Computed values

Task: estimate the GGA-PBEsol result for Cs<sub>2</sub>PbGe<sub>2</sub>Te<sub>4</sub> in C2/m.
Answer: hole mass (harmonic mean over directions) 0.557 m_e

Task: estimate the HISS result for substitutional N on the O site (2-fold site) in α-NaVO<sub>3</sub> (1 in 24).
Answer: computed widest gap near the Fermi level 3.177 eV, computed gap between filled and empty levels 3.177 eV, net spin moment of the cell 1 μB and largest spin moment on one atom 0.677 μB
Experiment gives undoped NaVO3 (C2/c) a band gap of 3.1 eV (powder, 295 K, diffuse reflectance).

Q: What does r2SCAN+D3(BJ) give for a neutral vacancy on the Se sublattice (next to 1 Mo and 2 Re) in orthorhombic Mo₃ReS₄Se₄ in Pmm2, no. 25 (simulation box of 24 atoms)?
A: The mean outward shift of the defect site's first shell of neighbours is -0.070 Å and the largest shift of a host atom is 0.146 Å.

Task: estimate the MACE-MPA-0 (machine-learned potential) result for BaAl<sub>2</sub>S<sub>4</sub> in I422.
Answer: shear modulus (Hill average) 18.99 GPa, Young's modulus (Hill average) 47.99 GPa, elastic constant C11 55.25 GPa, elastic constant C12 19.84 GPa, elastic constant C13 18.12 GPa and elastic constant C33 87.01 GPa

Q: What does r²SCAN give for RbNbI2Cl4 in P-1?
A: The shear modulus (Hill average) is 3.77 GPa, the Young's modulus (Hill average) is 9.95 GPa, the Poisson's ratio (Hill average) is 0.321, the longitudinal speed of sound in a polycrystal is 2.023 km/s, the transverse speed of sound in a polycrystal is 1.039 km/s and the elastic Debye temperature is 106.8 K.

Q: What does v2-sregTM give for Sc<sub>4</sub>AsBi<sub>3</sub> in Cmmm?
A: The density of states within about 0.4 eV of the Fermi level is 0.235 states/eV per atom.

Q: What does r²SCAN give for La<sub>6</sub>PS<sub>5</sub>(010) in C2/m (6.2 Å film)?
A: The computed band gap is 0.00 eV.

Q: What does rSCAN give for a neutral Ge interstitial in HfTi<sub>2</sub>GeO<sub>8</sub> in Pm (24-atom cell, from the pure elements) (remark: doubtful: it includes the strain energy of another functional's geometry)?
A: The defect formation energy is 1.80 eV.

Task: estimate the r²SCAN result for WPt8 in I4/mmm.
Answer: lattice constant a 8.383 Å, lattice constant c 3.913 Å, density 21.07 g/cm³, mean distance to the nearest neighbour 2.725 Å and shortest distance between two atoms 2.696 Å

Q: What does HSE give for Ir substituting for Sr (10-fold site) in Sr3V2O8 in R-3m (1 in 6)?
A: The substitution energy is 10.20 eV.

Task: estimate the BEEF-vdW result for the (110) surface of ZrRuFeSn in F-43m (11.1 Å film).
Answer: work function 4.33 eV

Task: estimate the HISS+SOC result for Sn<sub>2</sub>PtSe<sub>6</sub> in C2/m.
Answer: computed smallest direct gap 1.816 eV

Task: estimate the r²SCAN result for Pb<sub>4</sub>S<sub>2</sub>SeTe(10-10) in R-3m (5.0 Å film).
Answer: computed smallest direct gap 1.175 eV

Task: estimate the r2SCAN+D3(BJ) result for a neutral O-site vacancy (2-fold site) in Sr<sub>2</sub>Nb<sub>2</sub>O<sub>7</sub> in C2/m (33-atom cell, from the pure elements).
Answer: defect formation energy 5.88 eV

Q: What does HSE give for CaPdSeO<sub>6</sub>(11-20) in P312 (5.0 Å film)?
A: The computed band gap is 2.40 eV.

Task: estimate the HISS result for La<sub>3</sub>CSb(10-10) in P6<sub>3</sub>/mmc (18.1 Å film).
Answer: computed band gap 0.00 eV

Q: What does GGA-PBEsol give for Mg substituting for Ti (next to 6 Pt, 4 Ti and 2 Zn) in Ti3Pt2Zn in Pmma (1 in 12)?
A: The substitution energy is 0.67 eV.

Q: What does r²SCAN give for Cu2HgGeSe2Te2 in Fmm2?
A: The lattice constant a is 8.478 Å, the lattice constant b is 8.516 Å and the lattice constant c is 11.49 Å.

Task: estimate the r²SCAN result for TlPdF<sub>3</sub> in Pm-3m.
Answer: lattice constant a 4.273 Å
Experimentally, TlPdF3 (Pm-3m) has a = 4.301 Å (cubic perovskite).

Task: estimate the SevenNet-0 (machine-learned potential) result for a neutral Nb-site vacancy in ordered Ta<sub>0.25</sub>Nb<sub>0.75</sub>C in Pm-3m (32-atom cell, from the pure elements).
Answer: defect formation energy 3.53 eV

Q: What does PET-MAD-S 1.6 (machine-learned potential) give for Fr<sub>2</sub>NbBr<sub>6</sub> in Fm-3m?
A: The energy of formation is -1.67 eV/atom.

Q: What does DFT-LDA give for neutral Sc on the Zn site in Sc<sub>3</sub>ZnO in Pm-3m (40-atom cell)?
A: The density of states within about 0.4 eV of the Fermi level is 0.709 states/eV per atom.

Task: estimate the TPSSh result for Bi substituting for Pb (site 1 of 2) in Mg2Pb3S5 in C2/m (1 in 12) (remark: doubtful).
Answer: computed widest gap near the Fermi level 0.579 eV, net spin moment of the cell 0.000 μB and largest spin moment on one atom 0.000 μB

Task: estimate the GGA-PBEsol result for ordered CdS<sub>0.8</sub>Se<sub>0.2</sub> in I-4.
Answer: elastic Debye temperature 210.8 K